First-principles data

Q: What does r²SCAN+DMFT at 600 K with no U on the anions give for orthorhombic strontium nickel nitride (SrNiN) [Pnma]?
A: The conductivity spectral weight from 0 to 0.5 eV in DMFT, normalised to its band-theory value is 90 %, the light transmittance τ_v (metal film, thickness 10 nm, DMFT) is 66 %, the flat-surface solar absorptivity calculated by DMFT is 67.5 %, the absorption coefficient at a wavelength of 5000 nm from dynamical mean-field theory is 16.4 per μm, the R(5000 nm) from DMFT is 64 % and the paramagnetic gap from the DMFT optics calculation is 0.0 eV.

Task: estimate the r²SCAN+DMFT at 600 K with no U on the anions result for orthorhombic titanium molybdenum nitride (TiMoN₂) [Pmmn].
Answer: conductivity spectral weight from 0 to 0.5 eV in DMFT, normalised to its band-theory value 85 %, light transmittance τ_v (metal film, thickness 10 nm, DMFT) 20 %, flat-surface solar absorptivity calculated by DMFT 53.3 %, absorption coefficient at a wavelength of 5000 nm from dynamical mean-field theory 17.6 per μm, R(5000 nm) from DMFT 79 % and paramagnetic gap from the DMFT optics calculation 0.0 eV

Task: estimate the r²SCAN+DMFT at 600 K with no U on the anions result for alpha-Ti₂O₃.
Answer: conductivity spectral weight from 0 to 0.5 eV in DMFT, normalised to its band-theory value 98 %, light transmittance τ_v (metal film, thickness 10 nm, DMFT) 71 %, flat-surface solar absorptivity calculated by DMFT 51.5 %, absorption coefficient at a wavelength of 5000 nm from dynamical mean-field theory 10.3 per μm, R(5000 nm) from DMFT 62 % and paramagnetic gap from the DMFT optics calculation 0.0 eV
As measured, it has a band gap of 0.1 eV.

Task: estimate the r²SCAN+DMFT at 600 K with no U on the anions result for rock-salt TiN [Fm-3m].
Answer: conductivity spectral weight from 0 to 0.5 eV in DMFT, normalised to its band-theory value 89 %, T_vis of a 10 nm film from DMFT 70.9 %, solar absorptance α_s of the smooth metallic surface (DMFT) 25 %, absorption coefficient at a wavelength of 633 nm from dynamical mean-field theory 57.3 per μm, R(633 nm) from DMFT 82 % and paramagnetic gap from the DMFT optics calculation 0.0 eV
Experiment gives it a band gap of 0 eV (rock-salt (B1), a metal, no gap).

Q: What does r²SCAN+DMFT at 600 K with no U on the anions give for monoclinic V₂O₃ (remark: as a metal, which may be false)?
A: The conductivity spectral weight from 0 to 0.5 eV in DMFT, normalised to its band-theory value is 55 %, the light transmittance τ_v (metal film, thickness 10 nm, DMFT) is 71 %, the solar absorptance α_s of the smooth metallic surface (DMFT) is 65 %, the absorption coefficient at a wavelength of 633 nm from dynamical mean-field theory is 21.9 per μm, the R(633 nm) from DMFT is 20 % and the computed paramagnetic bandgap E_g in the dynamical mean-field theory optics calculation is 0.0 eV.
In experiments on it, the band gap is 0.6 eV (at an unstated temperature).

Q: What does r²SCAN+DMFT at 600 K with no U on the anions give for hexagonal gallium titanium nitride (GaTi₄N₃) [P6₃/mmc]?
A: The conductivity spectral weight from 0 to 0.5 eV in DMFT, normalised to its band-theory value is 112 %, the light transmittance τ_v (metal film, thickness 10 nm, DMFT) is 31 %, the flat-surface solar absorptivity calculated by DMFT is 38.3 %, the absorption coefficient at a wavelength of 5000 nm from dynamical mean-field theory is 20.4 per μm, the R(5000 nm) from DMFT is 78 % and the paramagnetic gap from the DMFT optics calculation is 0.0 eV.

Task: estimate the r²SCAN+DMFT at 600 K with no U on the anions result for orthorhombic hafnium titanium nitride (HfTi₂N₂) [Immm].
Answer: conductivity spectral weight from 0 to 0.5 eV in DMFT, normalised to its band-theory value 97 %, T_vis of a 10 nm film from DMFT 23.6 %, solar absorptance α_s of the smooth metallic surface (DMFT) 46 %, absorption coefficient at a wavelength of 633 nm from dynamical mean-field theory 58.6 per μm, R(633 nm) from DMFT 52 % and paramagnetic gap from the DMFT optics calculation 0.0 eV

Q: What does r²SCAN+DMFT at 600 K with no U on the anions give for layered perovskite VSr₂O₄?
A: The conductivity spectral weight from 0 to 0.5 eV in DMFT, normalised to its band-theory value is 67 % and the T_vis of a 10 nm film from DMFT is 91.6 %.

Q: What does r²SCAN+DMFT at 600 K with no U on the anions give for RuIrO4 [Cmmm]?
A: The conductivity spectral weight from 0 to 0.5 eV in DMFT, normalised to its band-theory value is 101 %, the T_vis of a 10 nm film from DMFT is 76.2 %, the solar absorptance α_s of the smooth metallic surface (DMFT) is 55 %, the absorption coefficient at a wavelength of 633 nm from dynamical mean-field theory is 37.0 per μm, the R(633 nm) from DMFT is 43 % and the paramagnetic gap from the DMFT optics calculation is 0.0 eV.

Task: estimate the r²SCAN+DMFT at 600 K with no U on the anions result for rhombohedral ordered Hf₀.₅Ti₀.₅N [R3̄m].
Answer: conductivity spectral weight from 0 to 0.5 eV in DMFT, normalised to its band-theory value 99 %, T_vis of a 10 nm film from DMFT 60 %, solar absorptance α_s of the smooth metallic surface (DMFT) 23 %, absorption coefficient at a wavelength of 633 nm from dynamical mean-field theory 64.8 per μm, R(633 nm) from DMFT 81 % and paramagnetic gap from the DMFT optics calculation 0.0 eV

Task: estimate the r²SCAN+DMFT at 600 K with no U on the anions result for trigonal titanium oxide (Ti₃O) [P3̄1c].
Answer: conductivity spectral weight from 0 to 0.5 eV in DMFT, normalised to its band-theory value 103 %, light transmittance τ_v (metal film, thickness 10 nm, DMFT) 21 %, flat-surface solar absorptivity calculated by DMFT 43.6 %, absorption coefficient at a wavelength of 5000 nm from dynamical mean-field theory 14.2 per μm, R(5000 nm) from DMFT 69 % and paramagnetic gap from the DMFT optics calculation 0.0 eV

Task: estimate the r²SCAN+DMFT at 600 K with no U on the anions result for monoclinic Ti₆ON₅ [C2/m].
Answer: conductivity spectral weight from 0 to 0.5 eV in DMFT, normalised to its band-theory value 93 %, light transmittance τ_v (metal film, thickness 10 nm, DMFT) 55 %, flat-surface solar absorptivity calculated by DMFT 27.2 %, absorption coefficient at a wavelength of 5000 nm from dynamical mean-field theory 49.3 per μm, R(5000 nm) from DMFT 93 % and paramagnetic gap from the DMFT optics calculation 0.0 eV